Simulation summary

Crystal & Space group & experiment & Theory & Result \\
\hline
rock-salt TaC & Fm-3m & volume = 11.04 Å³/atom (diffraction) & DFT-r2SCAN & atomic volume 11.1 Å³/atom \\
Al2C3V5 & R-3m & - & DFT-r2SCAN & atomic volume 11.3 Å³/atom \\
CrB-type AlZr & Cmcm & - & DFT-r2SCAN & G 75 GPa; Young's modulus 184 GPa \\
Ba8MoO32Sr7 & P1 & - & DFT-r2SCAN & bulk modulus 59 GPa \\